DFT results

Formula & Space group & System & Theory & Remark & Calculated energy band gap [eV] & experiment \\
\hline
Au2Cs2KP2Rb & Pm & pressure: 2 GPa & MGGAC & - & 1.16 & - \\
Na2LiInBr6 & R3 & - & DFT-r2SCAN & - & 3.46 & - \\
Rb3TlCl4 & I4/mmm & +3% biaxial strain in the (100) plane & BLYP & - & 3.89 & - \\
CdSe2Te2Zn3 & Pm & - & DFT (LDA) & doubtful: the result may owe much to the strain of another method's geometry & 0.34 & - \\
Rb3LuBr6 & R-3 & - & DSH & - & 7.60 & - \\
Au2Ba4OS7Sr & Cm & - & GW (G₀W₀@r2SCAN) & - & 1.62 & - \\
HgO8W2Zn3 & P1 & under uniaxial strain of +1.2% in the [001] direction & LC-ωPBE & - & 6.44 & - \\
open-framework Si (Si24) & - & (010)-plane biaxial strain: +1%, cell clamped out of plane & DFT-HSE06 & - & 1.04 & unstrained Si (Cmcm): band gap 1.29 eV (powder, optical absorption edge) \\
Be4O3S & Amm2 & +1% equibiaxial strain in (001) & HISS & - & 5.00 & - \\
Li7O2I3 & I4/mmm & - & vdW-DF3-opt1 & - & 4.17 & - \\
Cd3Zn3S2Te4 & P3m1 & - & DFT-HSE06 & - & 0.91 & - \\
Hf2ScZr2 & C2/m & - & TM & - & 0.00 & - \\
CSi & P42/mnm & under uniaxial strain of -2% in the [100] direction & evGW@r2SCAN & - & 3.24 & unstrained CSi (4H, P63mc): band gap 3.23 eV (indirect) \\
Cu2GaNi2Zr & Imm2 & - & DFT-HSE06 & - & 0.00 & - \\
AuNCO & Cmcm & - & vdW-DF2 & - & 1.45 & - \\
Sr4SnTe5 & I4/mmm & -0.75% uniaxial strain along [001] & DD-RSH-CAM & - & 1.22 & - \\
Al2GaInN4 & I-42m & +2.4% equibiaxial strain in (001) & GW (G₀W₀@r2SCAN) & - & 3.23 & - \\
CaMgO2 & Pmmn & - & DFT-PBEsol & - & 4.26 & - \\
BrCl5Cs2Pb & I4mm & - & DFT (LDA) & - & 0.88 & - \\
CGe3Si4 & P-43m & - & HSE12s & doubtful & 0.21 & - \\
Ti3Sn2S5Se5 & P3m1 & - & r2SCAN+D3(BJ) & - & 0.00 & - \\
GaNbRu3Ti & Amm2 & under uniaxial strain of -3% in the [001] direction & rev-vdW-DF2 & - & 0.00 & - \\
BGa2InP4 & R3m & - & DFT-HSE06 & - & 0.90 & - \\
Al2SSeTe & Cm & on the lattice of Ga2SSeTe & DFT-HSE06 & - & 2.13 & - \\